DFT results

formula, symmetry, system, theory, remark, result, experiment
TaW2N3, "P-6m2, #187", -2% equibiaxial strain in (0001), LDA, -, DOS within ~0.2 eV of E_F 0.385 states/eV per atom; strain energy E_s 19.96 meV atom⁻¹; half-trace of the in-plane stress tensor (compression negative) -16.19 GPa, -
Cs2AgBiBr6 double perovskite, -, -0.8% equibiaxial strain in (001), PET-MAD-S 1.6 (machine-learned potential), -, strain energy E_s 0.627 meV atom⁻¹; half-trace of the in-plane stress tensor (compression negative) -0.358 GPa, -
ordered PbHf0.5Zr0.5O3, "P4/mmm, #123", -, mBJ, -, theoretical energy band gap 3.57 eV, -
Al3As2Sb, "P3m1, #156", -, rSCAN, -, theoretical energy band gap 1.04 eV, -
Mn2FeV2O8, "Cmce, #64", -, PBE+U, -, maximum atom-resolved spin moment 4.570 μB, -
Ga6BAs3Sb4, "R3m, #160", -, PET-OMat-S (machine-learned potential), -, C44 30.18 GPa; Hill-averaged Poisson ratio 0.240; calculated Vickers hardness (empirical relation) 5.078 GPa; polycrystalline P-wave velocity 4.315 km s⁻¹; isotropic aggregate V_S 2.524 km s⁻¹; elastic Debye temperature θ_D 282.6 K, -
rock-salt AlN, -, -, PBEsol, -, bulk modulus B 264 GPa, "bulk modulus = 295 GPa (powder, diamond anvil cell equation of state)"
Ti2MoS2Se4, P3m1, -, rev-vdW-DF2, -, mean atomic volume 20.0 Å3/atom, -
Sb2SeTe2, -, "sheet, biaxial in-plane strain ε = +1.5%", PBEsol, -, reciprocal of the direction-averaged inverse hole effective mass 0.482 mₑ; strain energy E_s 3.229 meV atom⁻¹; average in-plane stress (tensile positive) 1.162 N/m, -
Ti5NbN6, "P-3m1, #164", -, GFN1-xTB (tight binding), -, VRH shear modulus G 113.6 GPa; polycrystalline Young's modulus (Hill) 293.6 GPa; C11 406.3 GPa; C12 159.4 GPa; C13 156.6 GPa; C33 366.6 GPa, -
MoVS4, P-6m2, +1% biaxial strain in the (0001) plane, PBE+D3(BJ), -, magnetization M 0.13 μ_B/atom, -
LuF3, "P-3m1, #164", -, PBEsol, without LO-TO splitting, highest phonon wavenumber at q = 0 (without LO–TO splitting) 460 cm^-1, "LuF3 (Pnma): highest zone-centre phonon = 528 cm⁻¹ (295 K, polarized Raman)"
In4SbAs3, P-43m, -, MACE-MPA-0 (machine-learned potential), -, VRH shear modulus G 18.61 GPa; polycrystalline Young's modulus (Hill) 49.38 GPa; C11 61.38 GPa; C12 40.54 GPa; C44 27.43 GPa; Hill-averaged Poisson ratio 0.327, -
ordered Zr0.5Ti0.5Si, "P21/m, #11", -0.5% equibiaxial strain in (100), PET-OMat-S (machine-learned potential), -, mean atomic volume 16.3 Å3/atom, -
Nb2VRe, "P2/m, #10", "+2% strain along the [010] axis, no transverse cell relaxation", PET-OMat-S (machine-learned potential), -, strain energy E_s 5.956 meV atom⁻¹; tension-positive uniaxial stress 5.758 GPa, -
ReSTe, "P63mc, #186", with the lattice vectors of WSTe, PBE+D3(BJ), -, DOS within ~0.2 eV of E_F 0.808 states/eV per atom, -